First-principles data

Within PBE0@PBE, a (11-20) slab of lanthanum yttriate in P3m1, trigonal (t_film = 5.7 Å) is found to have an ionization potential (IP) of 5.41 eV.
Within DFT-PBEsol, a (010) slab of Nb-Mo compound NbMo5 in Cmmm, orthorhombic (t_film = 4.5 Å) is found to have a surface energy of 2.92 J/m².
A (010) slab of disodium telluride in Pnma, orthorhombic (t_film = 7.2 Å) was studied in PBE0@PBE, where its calculated minimum direct energy gap equals 3.033 eV.
the Mn-Pt-Ni compound Mn3PtNi8 in P4/mmm, tetragonal was studied in WC, where its density of states within about 0.4 eV of the Fermi energy equals 1.032 states/eV per atom, its spin polarisation near the Fermi level equals 5.72 % and its largest local magnetic moment (spin contribution) equals 3.301 μB.
Te(Se) in NiAsSe in P213, cubic (1 out of 8) was studied in DFT-PBE, where its substitutional energy equals 0.43 eV.
V(Ta)[0] in BaTa3O6 (barium tantalum oxide) in Cm, monoclinic (30-atom supercell, elemental reference states) was studied in DFT-PBEsol, where its energy of formation equals 0.10 eV.
A (100) slab of rutile ruthenia (t_film = 4.5 Å) was studied in DFT-PBEsol, where its density of states within about 0.2 eV of the Fermi energy equals 0.931 states/eV per atom.
Se(Te) in a sheet of molybdenum(IV) telluride (1 out of 24) was studied in r2SCAN+rVV10, where its substitutional energy equals -0.63 eV.
Within PET-OMat-S (machine-learned potential), a neutral Si vacancy (next to 9 Ba) in Ba5Si3 in P4/ncc (32-atom cell, Si-rich) is found to have an energy of formation of 1.18 eV.
Within vdW-DF-cx, LaBiFe2O6 (lanthanum bismuth iron oxide) in R3, rhombohedral (remark: doubtful: it includes the strain energy of another functional's geometry) is found to have an E_f of -2.03 eV per atom.
A freestanding sheet of MoSSe in P63mc, hexagonal (thickness of 2 layers) was studied in r2SCAN+rVV10 (remark: doubtful), where its electron affinity (EA) equals 3.70 eV.
Pt(Li) in Li2PNO6 in R32, rhombohedral (25% Pt-doped) was studied in r2SCANh (remark: doubtful: the moment doesn't fit the electron count, so bands are partly filled on this k-mesh), where its calculated max. energy gap near E_F equals 1.391 eV, its calculated ε(lowest unoccupied) − ε(highest occupied) equals 0.000 eV, its total magnetization of the cell equals 1.222 μB and its largest local magnetic moment (spin contribution) equals 1.051 μB.
Within vdW-DF-cx, a (11-20) slab of wurtzite lithium chloride (t_film = 9.8 Å) is found to have a surface energy of 0.36 J/m².
Zn3CdS4 (zinc cadmium sulfide) in P-43m, cubic was studied in MACE-MPA-0 (machine-learned potential), where its volume equals 21.6 Å3/atom.
Ga10AlSbP12 in P1, triclinic was studied in PBEsol+D3 (remark: doubtful: the gap is so narrow that the bands may be inverted), where its orientationally averaged effective hole mass (harmonic average) equals 0.793 m₀.
chalcopyrite silver gallium ditelluride was studied in DFT-PBEsol, where its bulk modulus B equals 49 GPa. In the lab, it shows a bulk modulus of 35.7 GPa (chalcopyrite).
SnGe2Si5 in R3m, rhombohedral was studied in DFT-PBE, where its a equals 4.023 Å and its unit cell dimension c equals 39.47 Å.
Within DFT (LDA), AlInPSb in Pmm2 is found to have a calculated band-gap energy of 0.32 eV.
Within DFT-PBE, N substituting for O in α-Al2O3 in R-3c (1 in 24) is found to have an a of 4.814 Å, a unit cell dimension c of 13.14 Å, an avg. dopant–NN distance (4 neighbors) of 1.968 Å and a relative variation of the volume per atom of 0.652 %.
Within DFT-PBEsol, a sheet of WMoO4 is found to have an ionization potential (IP) of 6.51 eV.
PtNiGe2 (platinum nickel germanide) in Pmc21, orthorhombic was studied in DFT (LDA), where its density of states within about 0.2 eV of the Fermi energy equals 0.269 states/eV per atom.
Within HSEsol, a (010) slab of zirconium titanate in P21/m, monoclinic (t_film = 3.8 Å) is found to have an ionization potential (IP) of 8.70 eV.
Sn2GeSe6 in C2/m, monoclinic was studied in r2SCAN+D3(BJ), where its calculated band-gap energy equals 0.51 eV.
Within DFT-PBE, a (100) slab of Li3PS2Se2 in P-421m, tetragonal (t_film = 12.3 Å) is found to have a surface energy of 0.21 J/m².
W3Mo2 in C2/m was studied in DFT-PBEsol, where its volume equals 15.5 Å3/atom.
Within DFT (LDA), H(i)[0] in BaCuP (barium copper phosphide) in P63/mmc, hexagonal (24-atom host supercell) is found to have a density of states within about 0.4 eV of the Fermi energy of 0.241 states/eV per atom.
Within WC, a (100) slab of hafnium titanate in I-4m2, tetragonal (t_film = 5.9 Å) is found to have an electron affinity (EA) of 4.01 eV.
Within DFT-PBEsol, a (11-20) slab of silicon dicarbide in P-3m1, trigonal (t_film = 8.7 Å) is found to have a mean nearest-neighbour distance of 1.606 Å, a film thickness t from the outermost nuclear positions of 7.508 Å and a minimum nearest-neighbour distance of 1.398 Å.
α-quartz germanium(IV) oxide was studied in PBE+U, where its volume equals 13.9 Å3/atom. As measured, GeO2 (P3121) has a volume of 13.53 Å³/atom (diffraction).
A (100) slab of GeSi4 in C2/m, monoclinic (film thickness: 16.9 Å, termination: H) was studied in DFT-PBEsol, where its electron affinity (EA) equals 3.84 eV.
Within DFT-PBEsol, Br(Te) in maslovite (PtBiTe) (1 out of 8) is found to have a density of states within about 0.4 eV of the Fermi energy of 0.441 states/eV per atom.
A (010) slab of C54 titanium disilicide in Fddd, orthorhombic (t_film = 10.2 Å) was studied in DFT-PBEsol, where its surface energy equals 2.21 J/m².